Simulation summary

Calculations on ZrO2 [P42/nmc] (+1.6% uniaxial strain along [100]) with DFT (PBEsol) yield a static dielectric constant ε<sub>0</sub> of 74.2. Measurements on unstrained ZrO2 (tetragonal, P42/nmc) find a static permittivity of 26 (ceramic, 298 K, at 100 kHz).
Calculations on hexagonal ZnTe [P6<sub>3</sub>mc] with DFT-LDA yield a volume of 26.6 Å³/atom. When ZnTe (P63mc) is measured, the volume is 27.59 Å³/atom (diffraction).
With PET-OMat-S+D3(BJ) (machine-learned potential), we obtain for GaAlN<sub>2</sub> [P3m1] (under uniaxial strain of +1.5% in the [1-100] direction, other dimensions fixed) (remark: without LO-TO splitting) a highest Γ-point phonon frequency of 695 cm-1.
Calculations on anatase-type SnO<sub>2</sub> [I4<sub>1</sub>/amd] (-1.5% (100) biaxial strain) with DFT (PBEsol) yield a static dielectric constant ε<sub>0</sub> of 9.4. When unstrained SnO2 (cassiterite, P42/mnm) is measured, the static permittivity is 14 (natural mineral, dielectric-liquid separation method).
With DFT-LDA, we obtain for AlGeSiO<sub>6</sub> [P2] (in the unit cell of GaGeSiO<sub>6</sub>) an average nearest-neighbor distance of 1.663 angstrom and an Al-site bond length averaged over the 4 nearest neighbours of 1.735 angstrom.
Calculations on RbNaH<sub>2</sub>O<sub>2</sub> [Pm] with DFT (PBE) yield a bulk modulus B<sub>0</sub> of 13 GPa.
With r2SCAN meta-GGA, we obtain for PtNi<sub>3</sub>Si<sub>4</sub> [Pm] (+2.4% (010) biaxial strain) a density of states within about 0.2 eV of the Fermi energy of 0.295 states/eV per atom.
With r²SCAN+rVV10, we obtain for ZrPbS [P4/nmm] (-4.5% (001) biaxial strain, out-of-plane dimension fixed) (remark: doubtful: it includes the strain energy of another functional's geometry) an E<sub>strained</sub> − E<sub>unstrained</sub> of 102.8 meV per atom.
Calculations on 1T-HfS2 [P-3m1] (+0.8% biaxial strain in the (0001) plane) with PBE+D3(BJ) yield an E<sub>strained</sub> − E<sub>unstrained</sub> of 1.329 meV per atom and a half-trace of the in-plane stress tensor (compression negative) of 1.328 GPa.
With r2SCAN meta-GGA, we obtain for TiSiC2 [R3m] (-2% biaxial strain in the (0001) plane) a computed minimum direct band gap of 1.585 eV.
With rSCAN, we obtain for Mo<sub>2</sub>SSe<sub>2</sub>Te [P3m1] (+1.5% (0001) biaxial strain) a harmonic average of the effective mass of holes over crystal directions of 0.830 m_0.
Calculations on TlPbI<sub>2</sub>Br [P4/mmm] (pressure: 3 GPa) with DFT (PBEsol) yield a lattice parameter a of 5.969 angstrom, a cell length c of 5.557 angstrom, a mass density of 6.250 g cm⁻³, an average nearest-neighbor distance of 3.121 angstrom, a shortest bond length from I to its first coordination sphere of 2.985 angstrom and a longest I–neighbour distance in the first coordination sphere of 2.985 angstrom.
Calculations on Ba2TaOsO6 [P4/mmm] with rSCAN (remark: doubtful) yield a largest atomic spin magnetic moment of 0.827 μ_B.
Calculations on wurtzite MgSe (+3% (11-20) biaxial strain) with HSE03 yield a computed band gap E<sub>g</sub> of 3.16 eV. In experiments on unstrained MgSe (zinc blende, F-43m), the band gap is 4.05 eV (300 K).
With r2SCAN meta-GGA, we obtain for CsW<sub>2</sub>N<sub>6</sub> [Fd-3m] a computed band gap E<sub>g</sub> of 0.00 eV.
With HSE06@PBE, we obtain for NaK<sub>3</sub>S<sub>2</sub> [Fd-3m] a computed band gap E<sub>g</sub> of 2.83 eV.